Simulation summary

Q: What does HISS give for thortveitite-type Sc₂Ge₂O₇ [C2/m, #12]?
A: The calculated widest gap near the Fermi level is 7.424 eV and the calculated gap between filled and empty levels is 7.424 eV.

Task: estimate the HSE06+D3(BJ) result for the point defect S_{Br} in TaCl₃Br [Immm, #71] (1-in-8 replacement).
Answer: calculated widest gap near the Fermi level 1.578 eV, calculated gap between filled and empty levels 1.578 eV, net spin moment of the cell 1 μB and largest spin moment on one atom 0.355 μB

Task: estimate the HSE06 result for the point defect Vac_{In}× (site 1 of 3) in ordered In₀.₈₇₅Al₀.₁₂₅As [I4̄m2, #119] (32-atom host supercell).
Answer: calculated widest gap near the Fermi level 0.450 eV and calculated gap between filled and empty levels 0.000 eV

Task: estimate the HSE06 result for Na2NiO2 [Cmc21].
Answer: calculated widest gap near the Fermi level 3.822 eV and calculated gap between filled and empty levels 3.822 eV

Q: What does PBEsol give for the point defect Se_{As} in MgBaAsH [P3m1, #156] (1-in-9 replacement) (remark: doubtful: it relaxed to a cell whose proportions differ from the given one's by over 8%)?
A: The calculated widest gap near the Fermi level is 1.305 eV and the calculated gap between filled and empty levels is 0.000 eV.

Task: estimate the mTASK result for Ga8P6AsSb [Amm2].
Answer: calculated widest gap near the Fermi level 1.802 eV and calculated gap between filled and empty levels 1.802 eV

Task: estimate the DD-RSH-CAM result for the point defect Bi_{Ge} in thortveitite-type In₂Ge₂O₇ [C2/m, #12] (1-in-6 replacement) (remark: doubtful).
Answer: calculated widest gap near the Fermi level 2.705 eV
Measurements on undoped In2Ge2O7 (C2/m) find a band gap of 4.43 eV.

Task: estimate the HSE06 result for ZnPd₃O₆ [Cmmm, #65].
Answer: calculated widest gap near the Fermi level 1.085 eV and calculated gap between filled and empty levels 1.085 eV

Task: estimate the r2SCAN+rVV10 result for a neutral Mo vacancy in Cu2MoSe4 [I-42m] (35-atom cell).
Answer: calculated widest gap near the Fermi level 0.538 eV and calculated gap between filled and empty levels 0.000 eV

Task: estimate the r2SCAN result for the point defect Cd_{Ti} in tetragonal TiSrO₃ [I4/mcm, #140] (1-in-8 replacement) (remark: doubtful: the moment doesn't fit the electron count, so bands are partly filled on this k-mesh).
Answer: calculated widest gap near the Fermi level 1.923 eV and calculated gap between filled and empty levels 0.000 eV
As measured, undoped TiSrO3 (perovskite, I4/mcm) has a band gap of 3.22 eV (single crystal, 8 K, photoluminescence).

Task: estimate the PBE0 result for hexagonal YGaO3 [P63cm].
Answer: calculated widest gap near the Fermi level 5.481 eV and calculated gap between filled and empty levels 5.481 eV

Q: What does DSH give for manganese on the yttrium site in ScY₃O₆ [R-3] (8.33% Mn-doped)?
A: The calculated widest gap near the Fermi level is 5.280 eV, the calculated gap between filled and empty levels is 5.280 eV, the net spin moment of the cell is 4 μB and the largest spin moment on one atom is 3.677 μB.